Calculations on TiIrRhPt (Pmmm, no. 47) (+3% strain applied along the [100] axis) with LDA yield a computed energy band gap of 0.00 eV.

Calculations on Co3TlAl2 (P4/mmm, no. 123) with PET-OMat-S (machine-learned potential) yield a lowest Γ-point phonon frequency excluding acoustic modes (imaginary reported as negative) of 75.56 cm-1.

Calculations on TiW2O8 (C2/m, no. 12) with rVV10 yield a K0 of 33 GPa.

With GGA-PBEsol, we obtain for rutile GeO2 (P42/mnm) (+3% shear strain between [001] and [100]) a lowest Γ-point phonon frequency excluding acoustic modes (imaginary reported as negative) of 146.9 cm-1.

Calculations on WAlO4 (C2/m, no. 12) with r²SCAN yield an enthalpy of formation of -2.71 eV atom⁻¹.

Calculations on RbSr2TaO5 (Immm) with PET-OMat-S (machine-learned potential) (remark: without LO-TO splitting) yield a top zone-centre optical mode of 675 cm-1.

With HSE, we obtain for Ti2Co (I4/mcm, no. 140) a mean density of states in a window of roughly ±0.4 eV centred on EF of 0.709 states/eV per atom and an ω_max(Γ) of the simulation cell of 320.5 cm-1.

With r²SCAN+SOC, we obtain for VTe2 (P-3m1, no. 164) a maximum absolute m_orb over all atomic sites of 0.028 μB.

With GGA-PBEsol, we obtain for SrZn4Pd (P-6m2) a mean atomic volume of 17.9 Å³ per atom.

Calculations on Na2TeSOF4 (Cm, no. 8) with r²SCAN yield a hole conductivity effective mass (directional harmonic mean) of 3.148 m_e.

With PBE0, we obtain for Zn2SnO4 (Cmmm, no. 65) (remark: without LO-TO splitting) a top zone-centre optical mode of 677 cm-1. Measurements on Zn2SnO4 (inverse spinel, Fd-3m) find a highest zone-centre phonon of 667 cm⁻¹ (ceramic, 300 K, Raman spectroscopy).

Calculations on Ra2AsI (R-3m) with r²SCAN+D3(BJ) (remark: without LO-TO splitting) yield a top zone-centre optical mode of 132 cm-1.

With HSE06+BSE, we obtain for zinc-blende MgSe (F-43m) (at 0.5 GPa) a real part of the complex refractive index at 589 nm with excitonic effects of 2.444. In the lab, MgSe (rock salt, Fm-3m) at ambient pressure shows a refractive index of 2.44 (at 589 nm).

Calculations on GaB2As2Sb (I-4m2) with LDA yield a K0 of 105 GPa.

With HSE, we obtain for Pb3CdS4 (R-3m, no. 166) a computed direct band gap of 1.158 eV.

With HSE, we obtain for CaIr2Ge2 (I4/mmm) a lowest Γ-point phonon frequency excluding acoustic modes (imaginary reported as negative) of 120.8 cm-1.